Within TPSS, Al substituting for Si (site 4 of 4) in Hf2TiMoSi4 (Pm) (1 in 16) (remark: doubtful: it includes the strain energy of another functional's geometry) is found to have a substitution energy E_sub of 0.7 eV.

Within DFT (PBEsol), substitutional Zn on the Si site (Zn_Si) (next to 1 Nb, 5 Pt and 2 Si) in NbPt2Si3 (Pmc2_1) (1 in 12) is found to have a near-Fermi-level density of states (DOS, window half-width ≈ 0.4 eV) of 0.395 states/eV per atom.

Within MACE-MPA-0 (machine-learned potential), Ba4Ge2Se4Te3S (Pm) is found to have a ΔEf of -1.3 eV per atom.

Within DFT-LDA, Li2AgIn2 (R3m) is found to have a near-Fermi-level density of states (DOS, window half-width ≈ 0.4 eV) of 0.229 states/eV per atom.

Within HSEsol, a (111)-oriented antifluorite K2S surface (4.3 Å film) is found to have a calculated Eg of 2.7 eV.

A 2D form of BiSbSeTe2 (R3m) (3 layers) was studied in PET-MAD-S 1.6+D3(BJ) (machine-learned potential), where its cleaving energy equals 0.3 J m-2.

Within DFT (PBEsol), the (110) surface of SbVSe4 (Imma) (10.3 Å film) is found to have a mean distance to the closest neighbouring atom of 2.451 Å, a vertical distance between the film's topmost and bottommost nuclei of 8.167 Å and a shortest nearest-neighbor distance of 2.313 Å.

Within DFT (PBEsol), As substituting for S (4-fold site) in a sheet of SrBiS2F (12.5% As) is found to have a separation of the outermost nuclei along the surface normal of 11.32 Å, an average distance from the impurity site to the 4 nearest atoms of 2.903 Å and a per-atom area change ΔA/A0 of -0.302 %.

Within PET-OMat-S (machine-learned potential), a (11-20)-oriented ordered In0.5Ga0.5As0.5Sb0.5 surface (P3m1) (4.4 Å film) is found to have a surface energy per unit area of 0.2 J m-2.

a (100)-oriented NbV surface (Cmmm) (9.6 Å film) was studied in DFT (PBE), where its near-Fermi-level density of states (DOS, window half-width ≈ 0.2 eV) equals 1.136 states/eV per atom.

Substitutional Rh on the Ni site (Rh_Ni) in CoPt2NiAl4 (Amm2) (under +1.5% of biaxial strain in the (001) plane (on the ordered crystal's own axes), 1 in 4) was studied in DFT (r2SCAN), where its near-Fermi-level density of states (DOS, window half-width ≈ 0.4 eV) equals 0.445 states/eV per atom.

Experimentally, ZrO2 (P21/c) has a formation enthalpy of -1097 kJ/mol (298 K, NIST-JANAF thermochemical tables). Within DFT (PBE), monoclinic ZrO2 (P2_1/c) is found to have a ΔEf of -3.4 eV per atom.

In the lab, bulk GeO2 (amorphous) shows an optical gap of 5.63 eV. Within PBE0@PBE, a (100)-oriented alpha-cristobalite GeO2 surface (P4_12_12) (7.5 Å film) is found to have a calculated Eg of 5.4 eV.

Within HSE06@PBE, a sheet of SnGeSe2 (Pmc21) (3 layers) (remark: doubtful) is found to have an ionization potential (IP) of 5.2 eV.

Within PET-OMat-S (machine-learned potential), ordered Ta0.5Nb0.5As0.5P0.5 (Imm2) is found to have a shear modulus (VRH average) of 100.1 GPa and a modulus of elasticity (Hill average) of 253.6 GPa.

Experimentally, bulk PbS0.5Se0.5 (alloy, Fm-3m) has a band gap of 0.33 eV (300 K). Within HSE06@PBE, a (11-20)-oriented ordered PbS0.5Se0.5 surface (R-3m) (8.6 Å film) is found to have a calculated Eg of 1.8 eV.

Within DFT (PBE), a (100)-oriented PdPb2 surface (I4/mcm) (10.5 Å film) is found to have a near-Fermi-level density of states (DOS, window half-width ≈ 0.2 eV) of 0.653 states/eV per atom.

TiNbC2 (R-3m) was studied in WC, where its near-Fermi-level density of states (DOS, window half-width ≈ 0.4 eV) equals 0.321 states/eV per atom.

Within DFT-LDA, a sheet of tetradymite-type Sb2SeTe2 (R-3m) (2 layers) is found to have a conduction band minimum below the vacuum level of 4.7 eV.

a (010)-oriented PtGe2 surface (Pnnm) (15.7 Å film) was studied in DFT (PBE), where its near-Fermi-level density of states (DOS, window half-width ≈ 0.2 eV) equals 0.451 states/eV per atom.

Within MACE-MPA-0 (machine-learned potential), a neutral Sc vacancy defect (Vac_Sc) in ScBiO2S (P-6m2) (30-atom cell, from the pure elements) is found to have a defect formation energy of 8.4 eV.

Within r²SCAN+rVV10, a (001)-oriented film of MoPt2 (about 12 Å thick, with Ag for the outermost Pt) is found to have a near-Fermi-level density of states (DOS, window half-width ≈ 0.2 eV) of 0.691 states/eV per atom.

Within PBE+D3(BJ), a sheet of Pt3SSe5 (Cm) (1 layer) is found to have a mean distance to the closest neighbouring atom of 2.476 Å, a separation of the outermost nuclei along the surface normal of 2.766 Å, a unit cell dimension a of 3.673 Å and a b-axis lattice constant of 19.09 Å.

Within DFT (PBE), a (100)-oriented ordered Si0.5Ge0.5 surface (I-4m2) (7.9 Å film, hydrogen-capped) is found to have a conduction band minimum below the vacuum level of 3.4 eV.

a (001)-oriented orthorhombic SrF2 surface (3.7 Å film) was studied in DFT (PBEsol), where its conduction band minimum below the vacuum level equals 1.6 eV.

Within PET-OMat-S (machine-learned potential), a neutral S vacancy defect (Vac_S) in orthorhombic PdS2 (Pbca) (24-atom cell, Pd-rich) (remark: doubtful: it includes the strain energy of another functional's geometry) is found to have a defect formation energy of 1.3 eV.

Within DFT (PBE), a 2D form of MoReS4 (Pm) (2 layers) is found to have a near-Fermi-level density of states (DOS, window half-width ≈ 0.2 eV) of 0.485 states/eV per atom.

A 2D form of TaMoAs2I2 (Cm) (1 layer) was studied in MACE-MPA-0 (machine-learned potential) (remark: doubtful: it includes the strain energy of another functional's geometry), where its ΔEf equals -0.1 eV per atom.

a (11-20)-oriented Nb2CoCuSn2 surface (P3m1) (4.3 Å film) was studied in DFT (PBE), where its near-Fermi-level density of states (DOS, window half-width ≈ 0.2 eV) equals 0.970 states/eV per atom.

Fe3RuZn2Ge2 (I4mm) was studied in DFT (PBEsol), where its near-Fermi-level density of states (DOS, window half-width ≈ 0.4 eV) equals 0.964 states/eV per atom, its spin polarization near EF equals -44.42 % and its maximum spin magnetic moment on a single atom equals 1.723 Bohr magnetons.

Ag2NiSn (P4/nmm) was studied in r²SCAN+rVV10 (remark: doubtful: it includes the strain energy of another functional's geometry), where its ΔEf equals 0.0 eV per atom.

A sheet of InGaSe2 (P3m1) (1 layer) was studied in r²SCAN+D3(BJ) (remark: doubtful), where its conduction band minimum below the vacuum level equals 4.3 eV.